Computed values

[B3LYP] marcasite-type OsP₂ (space group Pnnm): atomic volume = 15.2 Å³ per atom; vs expt.: volume = 14.45 Å³/atom (120 K, diffraction)
[vdW-DF2] Mo₅Ge₃ (space group P6₃/mcm): E_form = 0.22 eV atom⁻¹